silicon carbide (SiC) [#65], P = 8 GPa
functional: GFN1-xTB (tight binding)
volume: 14 Å³/atom
observed: SiC (27-layer polytype, R3m) at ambient pressure: volume 10.34 Å³/atom (diffraction)

InTa2C [#194]
functional: SevenNet-0 (machine-learned potential)
volume: 16 Å³/atom

NiPt2Mg [#65], +2.25% [010]/[100] shear strain
functional: PBEsol
remark: without LO-TO splitting
highest zone-center phonon frequency: 345 cm-1

AlCo5 [#38]
functional: GAM
density of states within about 0.4 eV of the Fermi level: 1.097 states/eV per atom
spin polarisation near the Fermi level: -71.77 %
largest spin moment on one atom: 1.778 μB

AgSi [#11]
functional: PET-OMat-S (machine-learned potential)
volume: 18 Å³/atom

B1 lead selenide, -2.4% equibiaxial strain in (110)
functional: vdW-DF2
calculated band gap: 0.4 eV
observed: unstrained PbSe (cubic, Fm-3m): band gap 0.28 eV

Zn3Ca2SSe4 [#160]
functional: OFR2
calculated smallest direct gap: 1.637 eV

LiNa3Rb2H6 [#5]
functional: r2SCAN
hole mass (harmonic mean over directions): 1.293 m_e
highest zone-centre vibration of the computed cell: 1012 cm⁻¹